## rhombohedral ordered Ga$_{0.125}$Al$_{0.875}$P in R3m, rhombohedral, under biaxial strain of +1% in the (11$\bar{2}$0) plane
DFT (PBEsol) results
theoretical direct band gap: 2.038 eV

## Zr2Nb3C2N3 in R3m
PET-OMat-S (machine-learned potential) results
lowest q = 0 optical phonon frequency ν$_{opt}$ (minus sign if imaginary): 92.37 1/cm

## rhombohedral Cu$_{2}$SbBr in R$\bar{3}$m, rhombohedral
DFT (r2SCAN) results
volume per atom: 19.5 Å3/atom

## rhombohedral SnCdF$_{6}$ in R$\bar{3}$, rhombohedral, under biaxial strain of +3% in the (0001) plane
DFT (PBE) results
volume per atom: 17.6 Å3/atom
experimental value: unstrained SnCdF6 (R-3): volume 15.06 Å³/atom (diffraction)

## orthorhombic Si$_{2}$CN$_{4}$ in Aea2, orthorhombic
GFN1-xTB (tight binding) results
CBM effective mass: 1.60 m0

## periclase (MgO)
DFT (PBEsol) results
low-frequency dielectric constant: 10.0
experimental value: static permittivity 9.65

## trigonal MoTaVC$_{3}$ in P3m1, trigonal
DFT (PBE) results
remark: doubtful: it includes the strain energy of another functional's geometry
E$_{f}$: -0.33 eV/atom

## orthorhombic SnSi$_{11}$ in C222, orthorhombic, under biaxial strain of +1.6% in the (001) plane
GFN1-xTB (tight binding) results
volume per atom: 17.6 Å3/atom

## hexagonal VLiNCl in P$\bar{6}$m2, hexagonal
PBE+D3(BJ) results
a-axis length: 2.935 Å
unit cell dimension c: 12.12 Å
ρ$_{calc}$: 3.942 g/cm³
average nearest-neighbour interatomic distance: 2.136 Å

## ZrSiN2O in Cc
DFT (LDA) results
ρ$_{calc}$: 3.592 g/cm³
average nearest-neighbour interatomic distance: 1.723 Å
a-axis length: 10.09 Å
unit cell dimension c: 5.317 Å
conventional unit cell angle β: 91.22 degrees
average nearest-neighbor distance at the 4-coordinate Zr site: 2.061 Å

## MoSn3S8 in Pm
rev-vdW-DF2 results
density of states N(E) averaged over approximately E$_{F}$ ± 0.4 eV: 0.249 states/eV per atom

## cubic Cr$_{2}$ZnO$_{4}$ in Fd$\bar{3}$m, cubic, under biaxial strain of +2.4% in the (001) plane
r2SCANh results
remark: not the ground state
magnetization M: 0.86 μ_B/atom